First-principles data

| Formula | Symmetry | System | Functional | Remark | Formation energy [eV/atom] | experiment |
|---|---|---|---|---|---|---|
| W-Pt-Co compound W6PtCo | Pm-3 | - | revPBE | doubtful: it includes the strain energy of another functional's geometry | 0.1 | - |
| ordered In0.4Ga0.4Al0.2As | C2 | - | PBEsol+D3(BJ) | doubtful: it includes the strain energy of another functional's geometry | -0.2 | - |
| ordered In0.25Al0.75Sb0.5As0.5 | C2 | - | PET-OMAD-S+D3(BJ) (machine-learned potential) | - | -0.1 | - |
| ferrous iodide | - | 2D sheet | PET-OMat-S (machine-learned potential) | - | -0.2 | - |
| PbAu4SiP4 | Amm2 | - | DFT (PBEsol) | doubtful: it includes the strain energy of another functional's geometry | 0.0 | - |
| calcium zinc oxide (CaZnO2) | P-4m2 | - | DFT (PBEsol) | - | -2.1 | - |
| lithium palladium gallium chloride (LiPdGaCl6) | P-31c | - | DFT (PBEsol) | - | -1.0 | - |
| TiNbO4 | Cmmm | - | DFT (PBEsol) | - | -2.9 | - |
| gallium aluminum nitride (Ga5AlN6) | P3m1 | - | DFT-LDA | doubtful: it includes the strain energy of another functional's geometry | -1.1 | - |
| TiTaRuAl | P4mm | - | DFT (r2SCAN) | - | -0.4 | - |
| PbSi5Ge6 | P3m1 | - | SCAN | doubtful: it includes the strain energy of another functional's geometry | 0.1 | - |
| HfBaGeCl | R3m | - | revTPSS | doubtful: it includes the strain energy of another functional's geometry | -0.8 | - |
| ordered Zn0.5Cd0.5Al2O4 | F-43m | - | DFT (PBEsol) | - | -2.6 | - |
| zirconium diphosphide | P6/mmm | - | DFT-LDA | - | -0.5 | - |
| GeZr2O6 | C2 | - | DFT (PBE) | - | -2.7 | - |
| Mn2SbCd | P-6m2 | - | DFT (PBEsol) | doubtful: it includes the strain energy of another functional's geometry | 0.4 | - |
| Ta-Hg compound TaHg3 | Pm-3m | - | DFT (PBEsol) | doubtful: it includes the strain energy of another functional's geometry | 0.3 | - |
| Cr3Si-type trimolybdenum silicide | - | - | LAK | doubtful: it includes the strain energy of another functional's geometry | -0.3 | formation enthalpy -125 kJ/mol (give or take 0.016, at 298 K, by combustion calorimetry) |
| AgNbS3 | R-3 | R3 order with 38% unlike pairs | DFT (PBEsol) | - | -0.6 | - |
| titanium tin telluride (TiSnTe4) | P3m1 | - | DFT-LDA | - | -0.4 | - |
| Ag-In compound Ag2In | P63/mmc | - | DFT (r2SCAN) | - | 0.0 | - |
| SnMo3S4Se4 | Pmm2 | - | PBE+D3(BJ) | - | -0.5 | - |
| molybdenum titanium nitride (MoTi2N3) | P-3m1 | - | PET-MAD-S 1.6 (machine-learned potential) | - | -1.4 | - |
| vanadium cobalt silicide (VCoSi2) | P4/mmm | - | DFT (PBE) | - | -0.3 | - |